ErAu (space group Pm-3m) | r2SCAN+rVV10 | unit cell dimension a: 3.517 Å [observed: a = 3.527 Å (diffraction)]
RbFeMo2O8 (space group P-3m1) | HSE06 | unit cell dimension a: 5.695 Å | cell length c: 7.702 Å [observed: a = 5.69, c = 7.48 Å]
CoP2 (space group P21/c) | revPBE+D3 | unit cell dimension a: 5.440 Å | unit-cell edge length b: 5.458 Å | cell length c: 5.522 Å | β angle: 114.92 degrees [observed: a = 5.55, b = 5.54, c = 5.61 Å (powder, on the paper's own axes)]
PtPb (space group P63/mmc) | r²SCAN | unit cell dimension a: 4.320 Å | cell length c: 5.522 Å [observed: a = 4.258, c = 5.467 Å (anti-NiAs type, 298 K)]
RhSi (space group P21/c) | r²SCAN | unit cell dimension a: 4.563 Å | unit-cell edge length b: 4.567 Å | cell length c: 5.584 Å | β angle: 114.92 degrees [observed: a = 4.588, b = 4.568, c = 5.535 Å (on the paper's own axes)]
wolframite InTaO4 (space group P2/c) | r2SCAN+D3 | unit cell dimension a: 4.833 Å | unit-cell edge length b: 5.782 Å | cell length c: 5.156 Å | β angle: 91.30 degrees [observed: a = 4.826, b = 5.775, c = 5.155 Å (wolframite, powder XRD, on the paper's own axes)]
SrMg3SiN4 (space group I41/a) | r²SCAN | unit cell dimension a: 11.543 Å | cell length c: 13.571 Å [observed: a = 11.495, c = 13.512 Å (293 K, diffraction)]
W (space group Im-3m) | r²SCAN | unit cell dimension a: 3.167 Å [observed: a = 3.165 Å (powder, X-ray diffraction standard value)]
A15 Zr3Au | optB88-vdW | unit cell dimension a: 5.506 Å [observed: a = 5.482 Å (A15)]
AgSbO3 (space group Fd-3m) | r2SCAN+D3 | unit cell dimension a: 10.252 Å [observed: a = 10.25 Å]
AlB2-type LuB2 (space group P6/mmm) | HSE06 | unit cell dimension a: 3.237 Å | cell length c: 3.706 Å [observed: a = 3.246, c = 3.704 Å (hexagonal)]
Cs2HfF6 (space group P-3m1) | B3LYP | unit cell dimension a: 6.524 Å | cell length c: 5.168 Å [observed: a = 6.39, c = 5 Å (hexagonal, powder, X-ray diffraction card)]
trirutile CoSb2O6 | revPBE | unit cell dimension a: 4.762 Å | cell length c: 9.498 Å [observed: a = 4.64, c = 9.25 Å (trirutile)]
Bi2Ge3O9 (space group P63/m) | PBEsol | unit cell dimension a: 6.951 Å | cell length c: 9.979 Å [observed: a = 7.006, c = 9.786 Å (diffraction)]
LuAg2 (space group I4/mmm) | HSE06+D3 | unit cell dimension a: 3.576 Å | cell length c: 9.063 Å [observed: a = 3.628, c = 9.113 Å (MoSi2 type)]
In6S7 (space group P21/m) | SCAN | unit cell dimension a: 9.139 Å | unit-cell edge length b: 3.898 Å | cell length c: 17.353 Å | β angle: 101.81 degrees [observed: a = 9.09, b = 3.887 Å (crystal structure determination, on the paper's own axes)]